{"compound": "TiHg", "space_group": "P4/mmm", "method": "DFT (r2SCAN)", "compression modulus [GPa]": 113}
{"compound": "Pb2BrClF2", "space_group": "P4mm", "method": "DFT (r2SCAN)", "compression modulus [GPa]": 45}
{"compound": "KSiO(BO3)", "space_group": "P321", "method": "DFT (r2SCAN)", "compression modulus [GPa]": 35}
{"compound": "PbSbO2Cl", "space_group": "Cmcm", "method": "r2SCAN+rVV10", "compression modulus [GPa]": 62}
{"compound": "EuRe4B4", "space_group": "P42/n", "method": "DFT (r2SCAN)", "compression modulus [GPa]": 257}
{"compound": "BaSiF6", "space_group": "R-3m", "method": "DFT (r2SCAN)", "compression modulus [GPa]": 63}
{"compound": "Mn3Ge", "space_group": "I4mm", "observed": "Mn3Ge (hexagonal kagome, antiferromagnetic, P63/mmc): bulk modulus 65.9 GPa (single crystal, 300 K, resonant ultrasound spectroscopy)", "method": "DFT (r2SCAN)", "compression modulus [GPa]": 85}
{"compound": "NiV2N2", "space_group": "I4/mmm", "system": "no spin", "method": "DFT (r2SCAN)", "compression modulus [GPa]": 273}
{"compound": "KAg3S2", "space_group": "C2/m", "method": "r2SCAN+rVV10", "compression modulus [GPa]": 41}
{"compound": "Ca3VN3", "space_group": "Cmcm", "method": "DFT (r2SCAN)", "compression modulus [GPa]": 94}
{"compound": "BaPdS2", "space_group": "Cmcm", "method": "r2SCAN+rVV10", "compression modulus [GPa]": 49}
{"compound": "Mo3S3Br", "space_group": "R-3", "method": "DFT (r2SCAN)", "compression modulus [GPa]": 42}